Simulation summary

Ag4TeO5 [C2/c] by r²SCAN => non-SOC r2SCAN band gap 0.24 eV
C13H11N3O2 [P-1] by r²SCAN => non-SOC r2SCAN band gap 2.16 eV
C15H10CsNO5 [P21] by r²SCAN => non-SOC r2SCAN band gap 2.26 eV
CaScS2F [P4/nmm] by r²SCAN => non-SOC r2SCAN band gap 0.49 eV
sodium actinium beryllium hydride NaAcBe2H8 [P-3] by r²SCAN => non-SOC r2SCAN band gap 4.36 eV
C32H24Br4N8O10Zn [P-1] by r²SCAN => non-SOC r2SCAN band gap 2.47 eV
lithium tin selenide Li4Sn3Se8 [R-3m] by r²SCAN => non-SOC r2SCAN band gap 0.64 eV
lithium strontium tin nitride Li4Sr3Sn2N6 [C2/m] by r²SCAN => non-SOC r2SCAN band gap 1.88 eV
Cs6OS2 [P21/c] by r²SCAN => non-SOC r2SCAN band gap 2.53 eV
thallium magnesium cadmium fluoride Tl3MgCd2F9 [P-3m1] by r²SCAN => non-SOC r2SCAN band gap 4.50 eV
RbSbBrF3 [P-1] by r²SCAN => non-SOC r2SCAN band gap 4.19 eV
AcNbON2 [P4mm] by r²SCAN => non-SOC r2SCAN band gap 0.26 eV
rubidium potassium chromium oxide RbKCrO4 [P21/m] by r²SCAN => non-SOC r2SCAN band gap 3.41 eV
rubidium magnesium gallium fluoride RbMgGaF6 [Imma] by r²SCAN => non-SOC r2SCAN band gap 6.58 eV
lithium lead oxide Li8PbO6 [R-3] by r²SCAN => non-SOC r2SCAN band gap 3.10 eV
C4H18N2O9P2Zn [P-1] by r²SCAN => non-SOC r2SCAN band gap 5.55 eV
bismuth titanium tungsten oxide Bi6Ti3WO18 [P1] by r²SCAN => non-SOC r2SCAN band gap 2.72 eV
rubidium tin fluoride Rb2SnF8 [C2/m] by r²SCAN => non-SOC r2SCAN band gap 3.94 eV
potassium phosphide K2P [R-3m] by r²SCAN => non-SOC r2SCAN band gap 0.41 eV
IrSe2F [R3m] by r²SCAN => non-SOC r2SCAN band gap 1.59 eV
Mg3In2S6 [R3] by r²SCAN => non-SOC r2SCAN band gap 2.10 eV
lead tin bromide PbSnBr4 [C2/m] by r²SCAN => non-SOC r2SCAN band gap 2.27 eV
Cs8O3Br2 [C2/m] by r²SCAN => non-SOC r2SCAN band gap 1.44 eV
KRhP4O12 [C2/m] by r²SCAN => non-SOC r2SCAN band gap 2.40 eV
indium sulfide In6S7 [P21/m] by r²SCAN => non-SOC r2SCAN band gap 0.46 eV [experiment: band gap = 0.64 eV (single crystal, electrical conductivity and Hall coefficient against temperature)]
Sr2(C2HO4)2(C2O4)·2H2O [P21/c] by r²SCAN => non-SOC r2SCAN band gap 3.23 eV
KTlSb2O4 [C2] by r²SCAN => non-SOC r2SCAN band gap 2.17 eV
Bi2InO4Br [P4/mmm] by r²SCAN => non-SOC r2SCAN band gap 1.98 eV
K2CaNb2O7 [I4/mmm] by r²SCAN => non-SOC r2SCAN band gap 1.93 eV
Pa2PoO7 [R-3m] by r²SCAN => non-SOC r2SCAN band gap 3.31 eV
Ba3NBr3 [C2/m] by r²SCAN => non-SOC r2SCAN band gap 1.97 eV
Cs3SbCl2F6 [C2/m] by r²SCAN => non-SOC r2SCAN band gap 3.49 eV